First-principles data

At the HSE06@PBE level, monoclinic In<sub>2</sub>Y<sub>3</sub>Al<sub>3</sub>N<sub>8</sub> (space group Pm, monoclinic) shows a theoretical band gap of 2.02 eV. According to DFT-PBEsol, a (101) slab of tetragonal Zr<sub>4</sub>AuP (space group P4/mcc, tetragonal) (4.1 Å slab) has a work function of 3.71 eV. According to DFT-PBEsol, orthorhombic CoPd<sub>2</sub>Ni (space group Pmm2, orthorhombic) has a theoretical band gap of 0.00 eV. According to DFT (LDA), a (010) slab of orthorhombic W<sub>5</sub>Mo (space group Cmmm, orthorhombic) (9.0 Å slab) (remark: doubtful: it includes the strain energy of another functional's geometry) has a surface energy of 3.61 J/m2. According to DFT-PBEsol, Cd5S2SeTe2 (space group R3m) (remark: without LO-TO splitting) has a highest zone-center phonon frequency of 278 cm-1. Experimentally, GeS (Pnma) has an electron affinity of 4.11 eV (photoemission ionisation energy minus band gap). According to optB86b-vdW, a two-dimensional crystal of orthorhombic GeS (space group Pnma, orthorhombic) (1 monolayer) has an electron affinity of 3.47 eV. According to HSE06@PBE, a (001) slab of monoclinic SiGe (space group C2/c, monoclinic) (H-terminated 11.1 Å slab) has an ionization energy of 5.13 eV. According to DFT-PBEsol, a (100) slab of monoclinic CoPtGeSi (space group P2<sub>1</sub>, monoclinic) (8.9 Å slab) has a surface energy of 0.78 J/m2. At the DFT-PBEsol level, a (11-20) slab of trigonal Ta<sub>6</sub>C<sub>2</sub>N (space group P312, trigonal) (10.8 Å slab) shows a work function of 3.73 eV. At the PET-MAD-S 1.6 (machine-learned potential) level, a niobium dopant on a titanium site (Nb<sub>Ti</sub>) (next to 2 C and 4 N) in tetragonal Ti<sub>2</sub>CN (space group P4/mmm, tetragonal) (on 1 of 16 sublattice sites) shows a substitution energy of 1.25 eV. According to DFT (LDA), a (010) slab of monoclinic Si<sub>2</sub>CGe (space group Cm, monoclinic) (6.8 Å slab) has an electron affinity of 4.90 eV. At the DFT (LDA) level, cubic ZrNb<sub>2</sub> (space group Fd-3m, cubic) shows a density of states within about 0.4 eV of the Fermi level of 1.515 states/eV per atom. Experimentally, bulk PbS0.5Se0.5 (alloy, Fm-3m) has a band gap of 0.33 eV (300 K). At the DFT-HSE06 level, a (11-20) slab of trigonal Pb<sub>2</sub>SSe (space group P3m1, trigonal) (10.1 Å slab) shows a theoretical band gap of 2.03 eV. According to DFT-PBEsol, a (11-20) slab of hexagonal VN (space group P6<sub>3</sub>mc, hexagonal) (8.9 Å slab) has a mean distance to the nearest neighbour of 1.847 Å, a distance between the film's outermost nuclei of 7.596 Å and a shortest distance between two atoms of 1.821 Å. According to PBE+D3(BJ), a (11-20) slab of rhombohedral Mg<sub>2</sub>AsI (space group R3m, rhombohedral) (6.6 Å slab) has an ionization energy of 5.01 eV. According to DFT-PBEsol, a (110) slab of orthorhombic CoNiCu<sub>2</sub> (space group Pmmm, orthorhombic) (4.1 Å slab) has a mean distance to the nearest neighbour of 2.353 Å, a distance between the film's outermost nuclei of 2.132 Å and a shortest distance between two atoms of 2.208 Å.